compound  symmetry  functional  remark  result  observed
CsCl-type TmCd  Pm-3m  r2SCAN0  -  formation energy -0.38 eV per atom  -
CsCeCdSe3  Cmcm  r2SCANh  -  lattice constant a 4.427 Å; lattice constant b 16.016 Å; lattice constant c 11.526 Å  a = 4.388, b = 15.758, c = 11.424 Å (153 K, diffraction, on the paper's own axes)
HgCdSBr  Cmmm  r2SCAN+D4  -  formation energy -0.35 eV per atom  -
Ba4Au3Ge20  Pm-3n  BEEF-vdW  -  formation energy -0.30 eV per atom  -
NaB3O5  P21/c  PET-OMat (a learned potential that was trained on PBE), at its own relaxed structure and not DFT's  -  volume 11.6 Å³ per atom  volume 11.12 Å³/atom (diffraction)
Tl3AsS4 fangite  -  DFT (PBE)  -  formation energy -0.30 eV per atom  -
AlN  -  PBE0  -  elastic constant C33 380 GPa; elastic constant C44 123 GPa; elastic constant C66 134 GPa  C33 395 GPa (wurtzite), C44 118 GPa, C66 131 GPa (single crystal, ultrasonic pulse-echo)
C15 TaV2  -  r2SCAN+rVV10  -  lattice constant a 7.081 Å  a = 7.16 Å (MgCu2 type, neutron diffraction)
BaLa2In2Se7  Pbam  PBE+D3  -  lattice constant a 12.063 Å; lattice constant b 12.863 Å; lattice constant c 4.190 Å  -
URu2Si2  I4/mmm  DFT (PBE)  -  spin moment of U 1.82 μB  ordered moment 0.03 μB (CeCu2Si2 type, for U)
zincospiroffite (Zn2Te3O8)  -  r2SCAN+D3  -  formation energy -1.30 eV per atom  formation enthalpy -1722 kJ/mol (powder, 298.15 K, acid-solution calorimetry in 5 N HCl)
spinel CoCr2O4  -  optB86b-vdW  -  volume 10.2 Å³ per atom  volume 10.34 Å³/atom (diffraction)
BeBr2  Ibam  revPBE  it relaxed far from the starting structure  formation energy -1.07 eV per atom  formation enthalpy -369.9 kJ/mol (298 K)
Heusler Co2MnSi  Fm-3m  DFT (PBE)  -  formation energy -0.43 eV per atom  formation enthalpy -169 kJ/mol (at 298 K, by direct synthesis calorimetry)
RbPb2Cl5  P21/c  DFT (PBE)  -  formation energy -1.41 eV per atom  -
Ba4Ag3Ge20  Pm-3n  HSE06 hybrid DFT  -  formation energy -0.27 eV per atom  -